1. sodium lithium rhodium chloride Na2LiRhCl6 (R3): vdW-DF compression modulus 17 GPa
2. AlSb3Nb4O16 (P1): DFT-r2SCAN calculated minimum direct band gap 2.410 eV
3. GaAl2P2As (I-4m2): GFN1-xTB (tight binding) lowest zone-centre optic mode frequency (negative when imaginary) 78.03 cm-1
4. scheelite lutetium orthovanadate, at p = 20 GPa: SevenNet-l3i5 (machine-learned potential) (remark: without LO-TO splitting) maximum zone-center phonon frequency (no LO-TO splitting) 841 cm-1 [experimental value: LuVO4 (I41/a) at ambient pressure: highest zone-centre phonon = 830 cm⁻¹ (Raman)]
5. Zn2HgS3 (I212121): DFT-HSE06 formation energy -0.5 eV per atom
6. RbHS (rubidium hydrosulfide) (R3m), lattice parameters set to CsHS values: DFT-HSE06 calculated band gap 3.9 eV
7. HfSn2GeO8 (Pmmm): PET-MAD-S 1.6 (machine-learned potential) compression modulus 215 GPa
8. titanium molybdenum silicide TiMoSi (P-62m): DFT-r2SCAN (remark: doubtful: the average over energy may be far from the value at the Fermi level itself, and can even change the other way) average DOS within approximately ±0.2 eV of the Fermi level 0.861 states/eV per atom
9. Pb4STe3 (C2/m): optB88-vdW average volume per atom 33 Å3/atom
10. thallium gold antimonide TlAu2Sb (R-3m): DFT-HSE06 (remark: doubtful: it includes the strain energy of another functional's geometry) formation energy 0.0 eV per atom
11. lithium scandium tantalum oxide LiSc2TaO6 (R3), under biaxial strain of +0.75% in the (0001) plane: DFT-r2SCAN strain energy Es 1.310 meV/atom, direction-averaged in-plane stress σip (positive for tension) 2.404 GPa
12. CdSiP2 (cadmium silicon phosphide) (I-42d), at p = 1 GPa: PET-OMAD-S (machine-learned potential) average volume per atom 21 Å3/atom
13. lithium calcium arsenide LiCaAs (P4/nmm): DFT-PBEsol CBM effective mass 0.20 m_e
14. lead cadmium selenide PbCd4Se5 (I-4): PET-OMAD-S (machine-learned potential) formation energy -0.5 eV per atom
15. RuRhCdSn (F-43m): DFT-HSE06 average DOS within approximately ±0.2 eV of the Fermi level 0.253 states/eV per atom, ⟨vF⟩ 9.130 10⁵ m/s, Hill shear modulus 88.27 GPa, isotropic Young's modulus in the Voigt–Reuss–Hill (VRH) scheme 228.5 GPa, C11 284.6 GPa, C12 135.5 GPa
16. orthorhombic cesium lead bromide, +1.6% [001] uniaxial strain: DFT-PBEsol strain energy Es 0.488 meV/atom, uniaxial stress (+ tensile, − compressive) 0.262 GPa